Computed values

Within WC, B2NP (P3m1) (under uniaxial strain of +2.4% in the [1-100] direction) is found to have a theoretical smallest direct gap of 0.626 eV. Within PBEsol, MgZnO2 (P-6m2) (+2% uniaxial strain along [1-100]) is found to have a theoretical smallest direct gap of 1.901 eV. As measured, MgZnO2 (alloy, P63mc) has a band gap of 4.5 eV (film). rock-salt yttrium mononitride (Fm-3m) was studied in PBEsol (remark: doubtful: the gap is so narrow that the bands may be crossed or inverted), where its theoretical smallest direct gap equals 0.445 eV. As measured, it has a smallest direct gap of 1.45 eV (powder, optical absorption edge). Within PBEsol, B3 aluminum arsenide (under uniaxial strain of +1.5% in the [110] direction) is found to have a theoretical smallest direct gap of 1.761 eV. As measured, unstrained AlAs (F-43m) has a smallest direct gap of 3.0 eV (300 K). Within PBE0@PBE, CaMg2Sb2 (P-3m1) is found to have a theoretical smallest direct gap of 2.626 eV. ordered Ge0.25Si0.75 (P3m1) was studied in GW (G₀W₀@PBE), where its theoretical smallest direct gap equals 1.218 eV. rock-salt barium sulphide (biaxial ε∥ = -1%, (001) plane) was studied in GW (G₀W₀@PBE), where its theoretical smallest direct gap equals 3.569 eV. Experiment gives unstrained BaS (NaCl type, Fm-3m) a smallest direct gap of 3.94 eV (single crystal, 2 K, direct gap at X point). InBN2 (P-4m2) (-1% biaxial strain in the (001) plane) was studied in PBE+D3, where its theoretical smallest direct gap equals 0.708 eV. Within HSEsol, B3 beryllium telluride is found to have a theoretical smallest direct gap of 4.466 eV. Experimentally, BeTe (F-43m) has a smallest direct gap of 4.1 eV (298 K). wurtzite gallium(III) nitride (under 3 GPa pressure) was studied in PBE, where its theoretical smallest direct gap equals 2.049 eV. As measured, GaN (wurtzite, P63mc) at ambient pressure has a band gap of 3.44 eV (300 K). Within LDA, rock-salt sodium bromide (Fm-3m) is found to have a theoretical smallest direct gap of 3.868 eV. Measurements on it find a band gap of 7.1 eV. Within HSE06, zinc-blende cadmium(II) sulfide (F-43m) (under 6 GPa pressure) is found to have a theoretical smallest direct gap of 2.059 eV. Experiment gives CdS (sphalerite, F-43m) at ambient pressure a band gap of 2.42 eV (298 K). Within PBEsol, wurtzite InN (P63mc) (at 20 GPa) (remark: doubtful: the gap is so narrow that the bands may be crossed or inverted) is found to have a theoretical smallest direct gap of 0.064 eV. In the lab, InN (P63mc) at ambient pressure shows a band gap of 0.7 eV (300 K, direct). rhombohedral sodium azide (under 1.5 GPa pressure) was studied in HSE06@PBE, where its theoretical smallest direct gap equals 5.718 eV. Within GW (G₀W₀@PBE), CaBe2Sb2 (P-3m1) is found to have a theoretical smallest direct gap of 1.923 eV. ScAlN2 (P3m1) (on the lattice of GaAlN2) was studied in LDA, where its theoretical smallest direct gap equals 2.914 eV. ordered Ga0.5Al0.5Sb (P-4m2) (biaxial ε∥ = -1.2%, (001) plane) was studied in PBEsol, where its theoretical smallest direct gap equals 0.560 eV. MgZn2O3 (I4/mmm) (under uniaxial strain of -1.5% in the [001] direction) was studied in PBEsol, where its theoretical smallest direct gap equals 2.775 eV. As measured, MgZn2O3 (alloy, P63mc) has a band gap of 3.99 eV (film, optical transmission). Within RPBE, ordered Mg0.5Zn0.5Te (P-4m2) (biaxial ε∥ = -4.5%, (001) plane) is found to have a theoretical smallest direct gap of 1.789 eV. zinc-blende cadmium telluride (biaxial ε∥ = +1%, (001) plane) was studied in GW (G₀W₀@PBE), where its theoretical smallest direct gap equals 1.348 eV. Experiment gives unstrained CdTe (zincblende, F-43m) a band gap of 1.43 eV (298 K). Within GW (G₀W₀@PBE), antifluorite disodium sulfide (Fm-3m) (biaxial ε∥ = -1%, (001) plane) is found to have a theoretical smallest direct gap of 4.261 eV. wurtzite boron nitride (biaxial ε∥ = -1.2%, (10-10) plane) was studied in HSE06@PBE, where its theoretical smallest direct gap equals 9.924 eV. Experiment gives BN (hexagonal (layered), P63/mmc) a smallest direct gap of 6.42 eV (film, 300 K, photocurrent excitation spectroscopy). Within HSE06, 3C-silicon carbide (F-43m) is found to have a theoretical smallest direct gap of 5.770 eV. As measured, it has a smallest direct gap of 6.0 eV (3C, 298 K). HgZnS2 (P3m1) was studied in PW91, where its theoretical smallest direct gap equals 0.448 eV. Within HSE06@PBE, Na2Te (Fm-3m) (+1.6% uniaxial strain along [110]) is found to have a theoretical smallest direct gap of 2.793 eV. Within LAK, vacancy-ordered double perovskite caesium hexachloroplatinate is found to have a theoretical smallest direct gap of 2.213 eV. When Cs2PtCl6 (Fm-3m) is measured, the optical gap is 2.16 eV (powder). cubic boron arsenide (F-43m) (biaxial ε∥ = -3%, (001) plane) was studied in GW (G₀W₀@PBE), where its theoretical smallest direct gap equals 3.909 eV. When unstrained BAs (F-43m) is measured, the smallest direct gap is 4.12 eV (298 K, ellipsometry). Within GW (G₀W₀@PBE), Mg3NF3 (Pm-3m) (biaxial ε∥ = +1.2%, (111) plane) is found to have a theoretical smallest direct gap of 6.197 eV. cassiterite (stannic oxide) (-2.4% biaxial (001) strain at constant perpendicular cell length) was studied in PBE+rVV10L, where its theoretical smallest direct gap equals 1.405 eV. In experiments on SnO2 (P42/mnm), the band gap is 3.5 eV (n-type electrode). Within PBE0@PBE, cubic boron phosphide is found to have a theoretical smallest direct gap of 4.982 eV. Measurements on BP (F-43m) find a smallest direct gap of 4.25 eV (film, photo- and electroreflectance). Within PBE, B2 rubidium chloride is found to have a theoretical smallest direct gap of 4.858 eV. In experiments on RbCl (rocksalt, Fm-3m), the band gap is 8.2 eV (80 K, direct, Γ15(3/2)-Γ1 interband threshold, optical absorption). Within GLLB-SC, iron sulfarsenide (P2_1/c) is found to have a theoretical smallest direct gap of 1.426 eV. When it is measured, the band gap is 0.78 eV.